Computed values

compound  symmetry  case  expt.  functional  remark  result
Al1 B1 N2  P3m1  ε_biax = +4.5% in the (0001) plane, all other strains zero  -  DFT-PBEsol  -  mean nearest-neighbour distance 1.675 Å; minimum first-shell distance around B 1.524 Å; distance from boron to the furthest atom in its first coordination sphere 1.524 Å
Ge3 Si1  P63mc  sheared by +1.5% between the [0001] and [1-100] axes  -  Tersoff (force field)  without LO-TO splitting  highest optical phonon frequency at Γ 430 1/cm
Ni-Pt compound NiPt  R-3m  at a pressure of 1.5 GPa  Ni0.5Pt0.5 (alloy, Fm-3m) at ambient pressure: ordered moment = 0.28 μB (for Ni, magnetic diffuse neutron scattering)  optB88-vdW  -  N(E) within ~0.2 eV of E_F 1.493 states/eV per atom; Fermi velocity averaged over the Fermi surface 3.210 10⁵ m/s; spin polarization near E_F -62.09 %; largest on-site spin moment 0.753 μ_B
palladium cobalt nickel germanide (Pd2CoNiGe2)  P-6m2  -  -  MACE-MPA-0 (machine-learned potential)  -  mean atomic volume 13.4 Å3/atom
BaSnO3 (barium metastannate)  R-3  -  BaSnO3 (perovskite, Pm-3m): band gap = 3.1 eV  PBE+D3(BJ)  -  theoretical electronic band gap 2.89 eV
C2 Hf1 Si1  P63mc  -  -  DFT-PBEsol  -  lowest Γ-point phonon frequency excluding acoustic modes (imaginary reported as negative) 45.50 1/cm
BiScO3 (bismuth scandium oxide)  I4/mcm  -  -  DFT-PBE  -  theoretical electronic band gap 1.01 eV
CuPt-ordered GaAlAs2  -  -  -  DFT-PBEsol  -  lowest Γ-point phonon frequency excluding acoustic modes (imaginary reported as negative) 62.66 1/cm
AgNbO3 (silver metaniobate)  C2/c  -  AgNbO3 (Pbcm): volume = 12.15 Å³/atom (292 K, diffraction)  PET-OMAD-S (machine-learned potential)  -  mean atomic volume 15.7 Å3/atom
Ta-Nb-Sn compound Ta3Nb3Sn2  Pmm2  uniaxial strain ε = -1% along [100]  -  DFT-PBEsol  -  distance from niobium to the furthest atom in its first coordination sphere 3.266 Å; strain averaged over the two transverse directions 0.278 %
lanthanum yttrium nitride (LaY4N5)  R-3m  -  -  DFT-PBE  doubtful: the gap is so narrow that the bands may be inverted  effective mass of electrons 0.15 m₀
Al5 As4 P1  Cm  in the Ga5PAs4 lattice  -  DFT-r2SCAN  doubtful  effective mass of electrons 0.32 m₀
strontium tin zirconium oxide (SrSnZr2O6)  Pmm2  -  -  HSE06@PBE  -  theoretical electronic band gap 4.21 eV
vanadium tin selenide (VSnSe4)  P-3m1  -  -  PBE+D3(BJ)  -  ΔE_f -0.45 eV atom⁻¹
silver bismuth oxide (Ag2BiO3)  Pc  sheared by +1.12% between the [100] and [010] axes  -  DFT-r2SCAN  -  mean nearest-neighbour distance 2.149 Å; minimum first-shell distance around O 2.091 Å; distance from oxygen to the furthest atom in its first coordination sphere 2.344 Å
Bi4 Se3 Te3  C2/m  -  -  rev-vdW-DF2  -  ⟨d_NN⟩ (Bi site, 6-fold coordination) 3.083 Å
Cd2 Se1 Te1  P-4m2  -  -  DFT (LDA)  -  mean atomic volume 30.4 Å3/atom
Bi2 Ge1 Sb2 Se7  P3m1  -  -  HSE06@PBE  doubtful: the step to a band edge, which was taken from another method's bands, may not hold here  theoretical electronic band gap 0.33 eV
potassium indium tantalum chloride (K4InTaCl12)  R-3m  under biaxial strain of +1.5% in the (0001) plane  -  DFT-PBEsol  doubtful  hole effective mass m_h* harmonically averaged over directions 2.213 m₀
Cu-Al compound CuAl  Pm-3m  in the NiAl lattice  -  PET-MAD-S 1.6 (machine-learned potential)  -  bulk modulus B_0 186 GPa
magnesium beryllium zinc sulfide (Mg3Be3Zn2S8)  C2/m  at a pressure of 8 GPa  -  DFT-PBE  -  mean atomic volume 14.5 Å3/atom
Au5 Cl4 H1  I4/mmm  in the Au5HBr4 lattice  -  rVV10  -  lowest Γ-point phonon frequency excluding acoustic modes (imaginary reported as negative) -548.8 1/cm
HfSe2 (hafnium(IV) selenide)  I-42d  -  -  MACE-MPA-0 (machine-learned potential)  -  mean atomic volume 33.9 Å3/atom
berlinite (aluminium orthophosphate)  -  under biaxial strain of -1.6% in the (11-20) plane  unstrained AlPO4 (phase not stated): optical gap = 8.1 eV  PBE0@PBE  -  theoretical electronic band gap 8.59 eV
Co-Li compound Co2Li11  I-43m  -  -  LAK  not the ground state; doubtful: it includes the strain energy of another functional's geometry  ΔE_f 0.24 eV atom⁻¹
Na2TeO3 (sodium tellurate(IV))  Pma2  uniaxial strain ε = +1.5% along [100]  -  HSE06@PBE  -  theoretical minimum direct band gap 4.419 eV
gallium aluminum nitride (Ga3AlN4)  P3m1  -  Al0.25Ga0.75N (alloy, amorphous): optical gap = 4.1 eV (film, from transmission cutoff near 300 nm, UV-visible transmission)  GW (G0W0 from PBEsol)  -  theoretical electronic band gap 3.62 eV
Ta2O5 (ditantalum pentoxide)  Pmm2  under biaxial strain of +1% in the (001) plane  -  RPBE  -  hole effective mass m_h* harmonically averaged over directions 1.837 m₀
ZrCl3 (zirconium(III) chloride)  P63/mcm  -  -  WC  doubtful  N(E) within ~0.2 eV of E_F 0.405 states/eV per atom
Ge1 Li2 Pb1 S4  I-4  -  -  DFT-PBEsol  -  mean atomic volume 23.7 Å3/atom
InScNP  P3m1  on the lattice of InScNAs  -  DFT-r2SCAN  -  theoretical electronic band gap 1.11 eV
ScInO3  R32  -4.5% biaxial strain in the (0001) plane, other dimensions held  -  DFT-PBEsol  -  theoretical electronic band gap 3.47 eV